We ran the Hubbard-I limit (on PBEsol, with multiplets scaled to measurement) on Eu2Cs3F9 (P-3m1) and found that its charge transfer energy Δ_CT from the occupied bands to the 4f shell is 4.67 eV and its lanthanide valence in the Hubbard-I approximation is 3.